Calculated properties

Compound, Symmetry, System, Functional, Remark, Result, measured
ordered Sr0.5Ba0.5O, "R-3m, no. 166", at 4 GPa, PBE, -, lattice parameter a 3.740 Å; c-axis lattice parameter 18.44 Å; density ρ 5.731 g/cm3; average nearest-neighbour interatomic distance 2.624 Å; average nearest-neighbor distance at the 6-coordinate Ba site 2.707 Å, -
ordered AlP0.5As0.5, "R3m, no. 160", -, GLLB-SC, -, calculated band-gap energy 2.43 eV, -
Sn2SSe, R-3m, -, PET-OMat-S (machine-learned potential), -, volume 26.4 Å³/atom, -
Al1 B1 N2, "Cm, no. 8", -, rev-vdW-DF2, -, effective mass of electrons 1.52 m₀, -
Al2 B1 Ga1 N4, "P-6m2, no. 187", -, HSE06+D3(BJ), -, calculated direct band gap 2.992 eV, -
GeBi2Te4, -, "sheet, +2% uniaxial strain along a shortest lattice vector", r2SCAN, -, average nearest-neighbour interatomic distance 3.016 Å; thickness excluding van der Waals radii 11.25 Å; shortest Ge–neighbor distance in the first coordination shell 2.826 Å; distance from Ge to its farthest first-shell neighbor 2.862 Å; in-plane lateral strain -0.518 %, -
Co7 Fe9, "Pm-3m, no. 221", -0.8% uniaxial strain along [110], MEAM (force field), -, "strain-induced change in total energy 0.470 meV atom⁻¹; σ (uniaxial, tension positive) -1.593 GPa", -
Pt1 S1 Se1, -, sheet, PBEsol, doubtful, E_vac − E_VBM 5.63 eV, -
Br1 S1 Sb1, "Pnma, no. 62", "+2.25% biaxial strain in the (001) plane, other dimensions held", HSE06@PBE, -, calculated band-gap energy 2.28 eV, unstrained Br1 S1 Sb1 (Pnma): band gap 2.2 eV
Ga1 Li1 Te2, "R3m, no. 160", -, PBE+D3(BJ), doubtful: it includes the strain energy of another functional's geometry, formation energy per atom -0.50 eV/atom, -
S1 Ti1, "P-6m2, no. 187", -, PBE, doubtful: it includes the strain energy of another functional's geometry, formation energy per atom -1.48 eV/atom, S1 Ti1 (P63/mmc): formation enthalpy -65 kcal/mol (298 K)
Co1 Ge2 Mn2 Ru1, "P-6m2, no. 187", -, AM05, -, formation energy per atom -0.16 eV/atom, -
Hg1 Pb1 Te2, "R3m, no. 160", +2.4% biaxial strain in the (0001) plane, r2SCAN+D3(BJ), -, lattice parameter a 4.676 Å; c-axis lattice parameter 24.84 Å; density ρ 7.021 g/cm3; average nearest-neighbour interatomic distance 2.918 Å; shortest Hg–neighbor distance in the first coordination shell 2.770 Å; distance from Hg to its farthest first-shell neighbor 3.083 Å, -
Ba1 Cl1 P1, "Cc, no. 9", -2% biaxial strain in the (001) plane, HSE06@PBE, -, calculated band-gap energy 1.62 eV, -
MnNi3, P4/mmm, -, PBE, not the ground state, formation energy per atom 0.02 eV/atom, -
ordered Mg2Ge0.5Si0.5O4, "F-43m, no. 216", -, PBEsol, -, directionally averaged hole effective mass (harmonic mean) 2.121 m₀; shear modulus (VRH average) 107.6 GPa; polycrystalline Young's modulus (Hill) 267.5 GPa; elastic stiffness coefficient c11 297.0 GPa; elastic stiffness coefficient c12 112.0 GPa, -
CdGa2O4 spinel, -, -, PBE+D3(BJ), -, effective mass of electrons 0.18 m₀, -
Cu1 Ga8 Y2, "P4/mmm, no. 123", +0.5% uniaxial strain along [100], PET-MAD-S 1.6 (machine-learned potential), -, volume 18.5 Å³/atom, -
Al1 Cu1 O2, "P3m1, no. 156", -, LDA, doubtful: it includes the strain energy of another functional's geometry, formation energy per atom -1.84 eV/atom, -
Ge6 Pb1 Sn1, "P3m1, no. 156", -, r2SCAN+rVV10, doubtful: it includes the strain energy of another functional's geometry, formation energy per atom 0.16 eV/atom, -
Se1 Te1 W1, -, "sheet, +1% uniaxial strain in its plane, at right angles to a shortest lattice vector", Stillinger-Weber (force field), -, strain-induced change in total energy 1.079 meV atom⁻¹; uniaxial stress as force per unit width (positive for tension) 1.020 N/m, -
Li1 Rh1 Sc2, "Fm-3m, no. 225", -, WC, -, density of states N(E) averaged over approximately E_F ± 0.2 eV 0.630 states/eV per atom; mean Fermi speed 3.993 10⁵ m/s, -
ordered Sb2S1.5Te1.5, "C2/m, no. 12", at 1 GPa, PBE+D3(BJ), -, lattice parameter a 19.88 Å; b 4.049 Å; c-axis lattice parameter 6.857 Å; density ρ 5.832 g/cm3; average nearest-neighbour interatomic distance 2.763 Å; shortest Sb–neighbor distance in the first coordination shell 2.596 Å, -
Ge1 Sb3 Sc1 Sn1 Te8, "Pm, no. 6", -, r2SCAN, -, "density ρ 5.992 g/cm3; average nearest-neighbour interatomic distance 2.924 Å; lattice parameter a 7.391 Å; b 4.271 Å; c-axis lattice parameter 14.47 Å; ∠(a, c) of the conventional cell 100.3 degrees", -
Be1 Br1 Cl1, "Ima2, no. 46", -, GLLB-SC, doubtful, directionally averaged hole effective mass (harmonic mean) 1.803 m₀, -
Ge1 Hf1 O4, "Cmmm, no. 65", +1.5% biaxial strain in the (001) plane, LDA, -, distance from O to its farthest first-shell neighbor 2.105 Å; lattice strain Δd/d_0 of the (001) planes -0.916 %, -
Nb2PAsS6, Cm, on the lattice of V2PAsS6, PBE+D3(BJ), -, density of states N(E) averaged over approximately E_F ± 0.2 eV 0.605 states/eV per atom, -
As2 S6 Sn1 Tl2, "P-3, no. 147", +1.2% biaxial strain in the (0001) plane, r2SCAN, -, lattice strain Δd/d_0 of the (0001) planes -0.815 %, -
Ti3V2Si3, P63/mcm, +1.5% biaxial strain in the (10-10) plane, PW91, -, calculated band-gap energy 0.00 eV, -
Ge1 Pb1 Rh6, "P-6m2, no. 187", -, r2SCAN, -, calculated band-gap energy 0.00 eV, -
Cd1 Cl2, "R-3m, no. 166", +1.5% biaxial strain in the (0001) plane, r2SCAN, -, calculated band-gap energy 3.98 eV, "unstrained Cd1 Cl2 (R-3m): band gap 6.4 eV (single crystal, near-normal-incidence reflectance)"
Mo6 S8 Sn1, "R-3, no. 148", -, GFN1-xTB (tight binding), -, density of states N(E) averaged over approximately E_F ± 0.4 eV 0.601 states/eV per atom, -